First-principles data

| Formula | Space group | System | Method | Remark | Result | experiment |
|---|---|---|---|---|---|---|
| monoclinic Ge3Si | Cm | - | GGA-PBEsol | - | unit cell dimension a 13.17 Å; b-axis length 3.982 Å; lattice constant c 11.22 Å | - |
| willemite-II silicon nitride | I-43d | indium atom occupying a silicon lattice site, substituted fraction x = 1/12 | GGA-PBE | - | unit cell dimension a 6.591 Å; mean dopant–neighbour distance over the 4 closest atoms 2.084 Å; relative change in volume per atom 4.802 % | - |
| tetragonal MnCoPd3Pt3 | P-4m2 | copper atom occupying a palladium lattice site (next to 4 Co, 4 Pd and 4 Pt), doped with 16.7% copper | GGA-PBEsol | - | unit cell dimension a 3.835 Å; lattice constant c 7.591 Å; mean dopant–neighbour distance over the 12 closest atoms 2.666 Å; relative change in volume per atom -1.262 % | - |
| rutile TiO2 | P42/mnm | H substituting for O, 1 in 16 | r²SCAN | - | unit cell dimension a 4.611 Å; lattice constant c 2.957 Å; mean dopant–neighbour distance over the 3 closest atoms 2.116 Å; relative change in volume per atom 0.748 % | - |
| trigonal In5GaN3As3 | P31m | phosphorus atom occupying an arsenic lattice site (next to 1 Ga and 3 In), substituted fraction x = 1/9 | LDA | - | unit cell dimension a 6.498 Å; lattice constant c 6.468 Å; mean dopant–neighbour distance over the 4 closest atoms 2.431 Å; relative change in volume per atom -0.571 % | - |
| B2 ruthenium monosilicide | - | - | GGA-PBEsol | - | unit cell dimension a 2.911 Å | a = 2.909 Å (CsCl type) |
| trigonal TiNbCN | P3m1 | boron atom occupying a carbon lattice site, doped with 11.1% boron | GGA-PBEsol | - | unit cell dimension a 2.971 Å; lattice constant c 5.535 Å; mean dopant–neighbour distance over the 6 closest atoms 2.242 Å; relative change in volume per atom 0.717 % | - |
| monoclinic Al2InGaP3As | Cm | magnesium atom occupying an aluminum lattice site (next to 2 As and 2 P), substituted fraction x = 1/12 | GGA-PBE | - | unit cell dimension a 13.38 Å; b-axis length 4.005 Å; lattice constant c 6.952 Å; mean dopant–neighbour distance over the 4 closest atoms 2.518 Å; relative change in volume per atom 0.597 % | - |
| SnSi3O8 | C2 | - | GGA-PBEsol | - | unit cell dimension a 7.218 Å; b-axis length 7.178 Å; lattice constant c 7.235 Å | - |
| SrAg4Sb2 | R-3m | Cd substituting for Ag (14-fold site), 6.25% Cd | r²SCAN | - | unit cell dimension a 4.744 Å; lattice constant c 25.50 Å; mean dopant–neighbour distance over the 14 closest atoms 3.199 Å; relative change in volume per atom 0.376 % | - |
| hafnium nitride chloride | - | niobium atom occupying a hafnium lattice site in a sheet, substituted fraction x = 1/8 | GGA-PBE | - | unit cell dimension a 3.587 Å; vertical distance between the top and bottom atoms 6.192 Å; relative change in area per atom -0.034 % | - |
| tetragonal SnSiGe2 | I-42d | - | GGA-PBEsol | - | unit cell dimension a 5.831 Å; lattice constant c 11.57 Å; crystallographic density Dx 4.929 g/cm³; average nearest-neighbor distance ⟨dNN⟩ 2.468 Å; shortest distance between non-H atoms 2.413 Å | - |
| zinc blende ZnS | F-43m | - | GGA-PBE | - | unit cell dimension a 5.448 Å; crystallographic density Dx 4.002 g/cm³; average nearest-neighbor distance ⟨dNN⟩ 2.359 Å; average nearest-neighbor distance around S (CN = 4) 2.359 Å | a = 5.415 Å (zincblende, 298 K), density 4.04 g/cm³ (blende, granular) |
| trigonal InGa2Bi3 | P3m1 | - | GGA-PBE | - | unit cell dimension a 4.652 Å; lattice constant c 11.45 Å | - |
| trigonal Pt3SeS5 | P3m1 | iron atom occupying a platinum lattice site (site 2 of 3), doped with 8.33% iron | rev-vdW-DF2 | - | unit cell dimension a 3.599 Å; lattice constant c 14.60 Å; mean dopant–neighbour distance over the 6 closest atoms 2.304 Å; relative change in volume per atom -1.896 % | - |
| Cd2SSe | R3m | - | GGA-PBEsol | - | unit cell dimension a 4.213 Å; lattice constant c 20.67 Å; crystallographic density Dx 5.266 g/cm³; average nearest-neighbor distance ⟨dNN⟩ 2.553 Å; shortest nearest-neighbor distance 2.524 Å | - |
| Mn3PdTe4 | C2/m | - | GGA-PBE | - | unit cell dimension a 14.07 Å; b-axis length 4.153 Å; lattice constant c 7.213 Å | - |
| monoclinic TiTaSi4 | C2/m | - | GGA-PBEsol | - | unit cell dimension a 13.60 Å; b-axis length 3.531 Å; lattice constant c 7.173 Å; crystallographic density Dx 6.578 g/cm³; average nearest-neighbor distance ⟨dNN⟩ 2.495 Å; β angle of the conventional unit cell 90.06 ° | - |
| cubic CsSnBr3 | Pm-3m | - | r²SCAN | - | unit cell dimension a 5.827 Å; crystallographic density Dx 4.123 g/cm³; average nearest-neighbor distance ⟨dNN⟩ 3.155 Å; average nearest-neighbor distance around Sn (CN = 6) 2.914 Å | a = 5.785 Å (cubic perovskite, powder XRD) |
| trigonal ScInAlN3 | P3m1 | - | GGA-PBEsol | - | unit cell dimension a 3.120 Å; lattice constant c 7.604 Å; crystallographic density Dx 5.926 g/cm³; average nearest-neighbor distance ⟨dNN⟩ 2.169 Å; average nearest-neighbor distance around Sc (CN = 6) 2.208 Å | - |
| WMo2 | P-3m1 | Cr substituting for W, 16.7% Cr | r²SCAN | - | unit cell dimension a 4.445 Å; lattice constant c 2.726 Å; mean dopant–neighbour distance over the 8 closest atoms 2.699 Å; relative change in volume per atom -1.593 % | - |
| orthorhombic SrBiO2Br | Cmcm | - | GGA-PBE | - | unit cell dimension a 5.847 Å; b-axis length 13.17 Å; lattice constant c 5.730 Å; crystallographic density Dx 6.148 g/cm³; average nearest-neighbor distance ⟨dNN⟩ 2.523 Å; shortest nearest-neighbor distance 2.229 Å | a = 5.768, b = 12.825, c = 5.646 Å (diffraction, on the paper's own axes) |
| hexagonal dinickel germanide | P63/mmc | aluminum atom occupying a germanium lattice site, substituted fraction x = 1/12 | GGA-PBEsol | - | unit cell dimension a 3.977 Å; lattice constant c 5.003 Å; mean dopant–neighbour distance over the 11 closest atoms 2.514 Å; relative change in volume per atom -0.081 % | - |
| bismuth-I | - | - | GGA-PBE | - | unit cell dimension a 4.589 Å; lattice constant c 12.12 Å; crystallographic density Dx 9.422 g/cm³; average nearest-neighbor distance ⟨dNN⟩ 3.112 Å; shortest nearest-neighbor distance 3.112 Å | a = 4.546, c = 11.862 Å (rhombohedral layered (hexagonal setting), single crystal, 300 K, X-ray diffraction), density 9.8 g/cm³ (rhombohedral, 298 K) |
| HfZrO4 | C2/m | - | GGA-PBE | - | unit cell dimension a 11.44 Å; b-axis length 4.025 Å; lattice constant c 8.050 Å; crystallographic density Dx 6.391 g/cm³; average nearest-neighbor distance ⟨dNN⟩ 2.077 Å; β angle of the conventional unit cell 110.6 ° | - |
| orthorhombic TiSnO4 | Cmmm | - | GGA-PBEsol | - | unit cell dimension a 6.633 Å; b-axis length 6.653 Å; lattice constant c 3.071 Å; crystallographic density Dx 5.651 g/cm³; average nearest-neighbor distance ⟨dNN⟩ 1.980 Å; average nearest-neighbor distance around Sn (CN = 6) 2.061 Å | - |
| orthorhombic SnCrO4 | Cmmm | - | GGA-PBEsol | - | unit cell dimension a 6.501 Å; b-axis length 6.535 Å; lattice constant c 3.056 Å; crystallographic density Dx 6.005 g/cm³; average nearest-neighbor distance ⟨dNN⟩ 1.934 Å; average nearest-neighbor distance around Sn (CN = 6) 2.055 Å | - |
| trigonal Hf2ZrCN2 | P3m1 | sulfur atom occupying a carbon lattice site, substituted fraction x = 1/4 | GGA-PBEsol | - | unit cell dimension a 3.257 Å; lattice constant c 7.946 Å; mean dopant–neighbour distance over the 6 closest atoms 2.444 Å; relative change in volume per atom 2.949 % | - |
| trigonal WMoSe3Te | P3m1 | - | rev-vdW-DF2 | - | unit cell dimension a 3.361 Å; lattice constant c 13.29 Å | - |
| monoclinic NaLiAl2O4 | C2/m | silver atom occupying a sodium lattice site, substituted fraction x = 1/4 | GGA-PBEsol | - | unit cell dimension a 10.40 Å; b-axis length 2.852 Å; lattice constant c 4.949 Å; mean dopant–neighbour distance over the 6 closest atoms 2.334 Å; relative change in volume per atom 2.541 % | - |
| ScSnSbTe4 | R3m | - | rev-vdW-DF2 | - | unit cell dimension a 4.280 Å; lattice constant c 41.62 Å | - |
| As4Se3S3 | - | atomically thin sheet | GGA-PBE | doubtful | unit cell dimension a 4.545 Å | - |